| Formula | Space group | Case | experiment | Functional | Atomic volume [Å³/atom] |
|---|---|---|---|---|---|
| InSc2 | P6_3/mmc | - | - | WC | 22.5 |
| ordered GaTe0.5S0.5 | Fmmm | at 4 GPa | - | PET-OMAD-S (machine-learned potential) | 21.4 |
| TiSiO4 | F-43m | - | - | rigid-ion Morse (force field) | 20.0 |
| PtCo3Fe4 | Cmmm | uniaxial strain ∥ [010]: -1% | - | EAM (force field) | 11.4 |
| In3Ga2P5 | R3m | -4.5% biaxial strain in the (0001) plane | - | GGA-PBEsol | 21.8 |
| ZrTe2 | P-3m1 | biaxial ε∥ = +2%, (0001) plane | - | DFT-LDA | 29.4 |
| VKRb2F6 | Fm-3m | - | volume = 17.36 Å³/atom (diffraction) | PET-OMat-S (machine-learned potential) | 18.6 |
| BiCsF6 | R-3 | biaxial ε∥ = -1%, (0001) plane | unstrained BiCsF6 (R-3): volume = 18.78 Å³/atom (diffraction) | GGA-PBE | 20.5 |
| Hf3ZrSi2Ge2 | Pmm2 | at 12 GPa | - | GGA-PBE | 16.8 |
| ScLa3O6 | R3 | - | - | MACE-MPA-0 (machine-learned potential) | 17.8 |
| Hf8N5 | P-4m2 | uniaxial strain ∥ [001]: +1.2% | - | PET-OMat-S (machine-learned potential) | 14.4 |
| WZ AlAs | - | - | AlAs (F-43m): volume = 22.67 Å³/atom (diffraction) | DFT-LDA | 22.5 |
| Ti2CN | R-3m | biaxial ε∥ = +3%, (0001) plane | - | GGA-PBEsol | 10.0 |
| Sn2LaKO6 | P4/mmm | - | - | GGA-PBEsol | 13.4 |
| SiSn | Pm-3m | - | - | PET-OMAD-S (machine-learned potential) | 20.5 |
| Fe4ScLa | F-43m | uniaxial strain ∥ [001]: +1% | - | GGA-PBEsol | 14.9 |